Calculated properties

Ge₂Sb₄Se₃Te₅, two-dimensional structure
functional: HSE06@PBE
remark: doubtful
ionisation energy: 5.9 eV

MoSeTe [P3m1], two-dimensional structure, 2 layers
functional: rev-vdW-DF2
ionisation energy: 4.4 eV

B1 aluminum nitride(001) surface, 10.1 Å film
functional: DFT (PBE)
ionisation energy: 4.8 eV
observed: AlN (P63mc): ionisation energy = 9.5 eV (air-exposed epitaxial film, unchanged after sputter and anneal, synchrotron ARUPS)

antimony triselenide (Sb₂Se₃) [Pnma], two-dimensional structure, 1 layer
functional: HSE06 hybrid DFT
ionisation energy: 5.6 eV
observed: Sb2Se3 (orthorhombic, Pbnm setting, Pnma): ionisation energy = 5.13 eV ((100) face, XPS valence band edge and secondary electron cut-off)